Simulation summary

We ran PBE on zinc-blende CdSe [F-43m] and found that its electron effective mass is 0.05 electron masses. Experiment gives CdSe (F-43m) an electron mass of 0.119 m_e (film, doped, 10.5 nm, 4.2 K, cyclotron resonance).

When chalcopyrite CuBS₂ is calculated with PBE, the electron effective mass is 0.45 electron masses.